r2SCAN+rVV10 predicts that YBr2F (space group P63/mmc) has an electron effective mass of 1.00 m_e.

r²SCAN predicts that Ta2Rh5Ga (space group Pbam) has a nearest neighbours (Rh–Ga) of 2.56 Å and a nearest neighbours (Ta–Rh) of 2.66 Å.

HSE predicts that LiSrAcS3 (space group P21/m) has a computed band gap of 2.75 eV.

r²SCAN predicts that TaW3Mo4 (space group Pmmm) has an absorption of a small sphere in water (400 to 700 nm) of 10 μm²/μm³ and an absorption of a small sphere in water (700 to 1350 nm) of 4.1 μm²/μm³.

r2SCAN+rVV10 gives CdS2O3·2H2O (space group P21/c) an energy above hull of 39 meV/atom, a cohesive energy of 3.72 eV/atom and a density of 3.18 g/cm³.

r2SCAN+U+rVV10 predicts that Cs2PbCrCl6 (space group I4/m) has a volume of 30.1 Å³/atom.

r²SCAN gives VCuSb (space group I4/mmm) a mean Bader charge (V) of 0.80 e, a mean Bader charge (Cu) of -0.30 e and a mean Bader charge (Sb) of -0.49 e.

Measurements on MgFe2O4 (alloy, Fd-3m) find a shear modulus of 80.1 GPa (ultrasonics at 300 MPa) and a bulk modulus of 176.3 GPa (ultrasonics at 300 MPa). Measurements on MgFe2O4 (spinel, Fd-3m) find a density of 4.52 g/cm³ (given as specific gravity). r2SCAN+U predicts that magnesium ferrite (space group Imma) has a shear modulus of 83.4 GPa, a Young's modulus of 217 GPa, a Poisson ratio of 0.30, a density of 4.52 g/cm³, a hydrostatic bulk modulus of 184 GPa and a universal anisotropy index of 0.27.

r2SCAN+rVV10 gives ordered Rb2.5Na0.5As (space group P63/mmc) a volume of 41.3 Å³/atom.

r2SCAN+rVV10 shifted to the HSE06 gap predicts that PbMgSn2Cl8 (space group P2/m) has a refractive index at 589 nm (along c) of 2.11, a refractive index at 589 nm (along a) of 2.11 and a refractive index at 589 nm (along b) of 2.14.

r2SCAN+rVV10 predicts that Pb4Bi2Te2Se5 (space group R-3m) has an electrons per atom (filled shells, Te 5s) of 1.9, a band centre from the valence band top (filled shells, Te 5s) of -10.76 eV, an electrons per atom (filled shells, Te 5p) of 4.3, a band centre from the valence band top (filled shells, Te 5p) of -2.28 eV, an electrons per atom (filled shells, Se 4p) of 4.6 and a band centre from the valence band top (filled shells, Se 4p) of -2.48 eV.

HSE predicts that Ce3CmZr4O14 (space group R-3m) has a sizes of the largest moments within atomic spheres (Cm) of 6.40 μB and a sizes of the largest moments within atomic spheres (Ce) of 0.94 μB.